* rhombohedral scandium iron chloride (ScFeCl6) (space group No. 146), ultrathin sheet, 1 layer: rev-vdW-DF2 net spin moment 0.62 μB per atom
* orthorhombic RhCo2 intermetallic (space group No. 71), (010) face, 5.4 Å film: MACE-MPA-0 (machine-learned potential) surface energy 2.36 J/m^2
* hexagonal dipalladium silicide (space group No. 189), (10-10) face, 11.2 Å film: DFT-PBE (remark: doubtful: it includes the strain energy of another functional's geometry) surface energy 1.44 J/m^2
* monoclinic cesium potassium chloride (CsKCl2) (space group No. 11), neutral Cl vacancy (V_Cl) (7-fold site), 32-atom cell, from the pure elements: LAK (remark: doubtful: it includes the strain energy of another functional's geometry) E_f 4.77 eV
* monoclinic Zr3Si3N8 (space group No. 6): DFT (LDA) (remark: doubtful: it includes the strain energy of another functional's geometry) formation enthalpy -1.45 eV/atom
* tetragonal zirconium tin telluride (ZrSnTe) (space group No. 129), (100) face, 4.1 Å film: DFT-PBE E_vac − EF 4.41 eV
* monoclinic Sb4Se3Te3 (space group No. 10), ultrathin sheet, 2 layers: rev-vdW-DF2 (remark: doubtful: the gap is so narrow that the bands may be inverted) hole conductivity effective mass (directional harmonic mean) 0.166 m0
* orthorhombic ditantalum pentoxide (space group No. 65), (010) face, 19.7 Å film: DFT-PBE EA 4.61 eV [observed: Ta2O5 (phase not stated): electron affinity = 3.3 eV]
* HfSSe (space group C2/m), sheet, 5 layers: HSE06@PBE ionization potential (IP) 6.22 eV
* MoSSe, neutral Se-on-S antisite (Se_S) in a sheet, 36-atom cell: DFT-PBEsol calculated largest energy gap near the Fermi level 1.564 eV, calculated E_LUMO − E_HOMO 1.564 eV
* monoclinic As2Sb2Se3Te3 (space group No. 8): PBE+D3(BJ) lattice parameter along the a axis 14.21 Å, unit-cell edge length b 3.989 Å, c 9.533 Å, ρ_calc 6.266 g/cm^3, ⟨dNN⟩ 2.672 Å, lattice parameter β (conventional cell) 96.26 °
* Mo4TeSeS6, ultrathin sheet: DFT-PBEsol hole conductivity effective mass (directional harmonic mean) 0.653 m0, mixing energy relative to isostructural Mo2SeS3 and Mo2TeS3 sheets 1.371 meV/atom
* tetragonal Ti2CN (space group No. 123): DFT (r2SCAN) DOS within ~0.4 eV of EF 0.289 states/eV per atom
* tetragonal lithium tetrathiophosphate (space group No. 121), (100) face, 8.3 Å film: PBE0@PBE EA 2.90 eV
* rock-salt YBi (space group Fm-3m), (001) surface, 9.5 Å film: WC calculated energy gap 0.00 eV [observed: bulk YBi (Fm-3m): band gap = 0 eV (metallic, no gap)]
* Cd3HgSTeSe2 (space group Cm): PET-OMat-S+D3(BJ) (machine-learned potential) arithmetic mean of the Voigt and Reuss shear moduli 13.20 GPa, Hill Young's modulus EH 36.15 GPa, largest normal-mode wavenumber at the simulation cell's Brillouin-zone center 252.5 cm⁻¹, energy of mixing ΔE_mix (reference states: Cd3HgSTe3 and Cd3HgSSe3, both in space group R3m) 6.574 meV/atom, Poisson's ratio (Voigt–Reuss–Hill average) 0.369, polycrystalline longitudinal sound velocity 3.241 km s⁻¹
* Ga2InN3 (space group P3m1), neutral N interstitial, 24-atom cell, from the pure elements: PBE+D3 (remark: doubtful: it includes the strain energy of another functional's geometry) E_f 4.64 eV
* orthorhombic Ge2N2O (space group No. 36), (010) face, 8.8 Å film: DFT-PBEsol ionization potential (IP) 6.63 eV
* CdCl2 (space group R-3m), sheet, 5 layers: DFT (LDA) calculated energy gap 3.27 eV [observed: bulk CdCl2 (R-3m): band gap = 6.4 eV (single crystal, near-normal-incidence reflectance)]
* orthorhombic TiW2 intermetallic (space group No. 69): DFT (r2SCAN) DOS within ~0.2 eV of EF 0.904 states/eV per atom, average vF 4.812 10⁵ m/s
* beta-gallium sesquioxide (space group No. 12), (100) face, 11.9 Å film: DFT (LDA) ionization potential (IP) 7.35 eV
* rhombohedral platinum telluride (PtTe) (space group No. 166), Sb substitutional on Te (Sb_Te), 12.5% Sb: PBE+D3(BJ) DOS within ~0.4 eV of EF 0.454 states/eV per atom
* GaSb, (110) film, about 13 Å thick, with As for the outermost Sb: rSCAN calculated energy gap 0.63 eV
* CdGa2GeN4 (space group I-4), neutral Ga-on-Ge antisite, 32-atom cell: DFT-PBEsol mean outward relaxation of the nearest neighbours around the defect 0.058 Å, largest displacement of a host atom 0.058 Å